{"formula": "Co1 Fe1 Ge2", "sg": "P-3m1, no. 164", "xc": "r2SCAN", "bulk modulus [GPa]": 129}
{"formula": "Co1 Mn6 Os2", "sg": "C2/m, no. 12", "xc": "r2SCAN", "bulk modulus [GPa]": 147}
{"formula": "NaCuO2", "sg": "Fd-3m", "xc": "r2SCAN+U", "bulk modulus [GPa]": 132}
{"formula": "Bi1 Nb6 Sb1", "sg": "Pm-3, no. 200", "xc": "r2SCAN", "bulk modulus [GPa]": 174}
{"formula": "Cu15O12(AsO4)2", "sg": "P-1", "xc": "r2SCAN", "bulk modulus [GPa]": 114}
{"formula": "In1 Sb1", "measured": "bulk modulus = 47 GPa (zincblende)", "xc": "r2SCAN+rVV10", "bulk modulus [GPa]": 46}
{"formula": "Nb1 O4 Ta1", "sg": "P21, no. 4", "xc": "r2SCAN", "bulk modulus [GPa]": 242}
{"formula": "Cu2 O5 W1", "sg": "C2/m, no. 12", "xc": "r2SCAN+U", "bulk modulus [GPa]": 65}
{"formula": "Ag1 O6 Os1 Sr3", "sg": "R-3c, no. 167", "xc": "r2SCAN", "bulk modulus [GPa]": 108}
{"formula": "Cs4Li2Cu5AlF24", "sg": "P2/m", "xc": "r2SCAN+U", "bulk modulus [GPa]": 54}
{"formula": "As2 Ca3", "sg": "R-3c, no. 167", "xc": "r2SCAN", "bulk modulus [GPa]": 40}
{"formula": "Pb6 S5", "sg": "C2/m, no. 12", "xc": "r2SCAN+rVV10", "bulk modulus [GPa]": 48}
{"formula": "Fe2Co3Sn", "sg": "P-3m1", "xc": "r2SCAN", "bulk modulus [GPa]": 184}
{"formula": "Al1 Cr1 O4 Zn1", "sg": "Imma, no. 74", "xc": "r2SCAN+U", "bulk modulus [GPa]": 205}
{"formula": "Co1 O1", "sg": "Pm-3n, no. 223", "measured": "Co1 O1 (Fm-3m): bulk modulus = 183.3 GPa (298 K, adiabatic)", "xc": "r2SCAN+U", "bulk modulus [GPa]": 116}
{"formula": "rhombohedral MoB2", "measured": "bulk modulus = 314 GPa (powder, synchrotron XRD in diamond anvil cell to 24.1 GPa)", "xc": "r2SCAN", "bulk modulus [GPa]": 312}
{"formula": "Heusler Fe2TiSn", "sg": "Fm-3m", "xc": "r2SCAN", "bulk modulus [GPa]": 132}
{"formula": "In1 Sb1 Sn3", "sg": "C2/m, no. 12", "xc": "r2SCAN", "bulk modulus [GPa]": 41}
{"formula": "Cu1 Fe1 La2 O6", "sg": "P21/c, no. 14", "xc": "r2SCAN+U", "bulk modulus [GPa]": 164}
{"formula": "Mn1 O4 Ti2", "sg": "P41, no. 76", "xc": "r2SCAN+U", "bulk modulus [GPa]": 161}
{"formula": "Fe2 Mn1 Si1", "sg": "Fm-3m, no. 225", "xc": "r2SCAN", "bulk modulus [GPa]": 223}
{"formula": "Ni1 Sn3 Y1", "sg": "Pbcm, no. 57", "xc": "r2SCAN", "bulk modulus [GPa]": 76}
{"formula": "H3 Pr1", "sg": "Pnnm, no. 58", "xc": "PBEsol", "bulk modulus [GPa]": 85}
{"formula": "In2 Pt1 Rh3 Sb2", "sg": "P2/m, no. 10", "xc": "r2SCAN", "bulk modulus [GPa]": 143}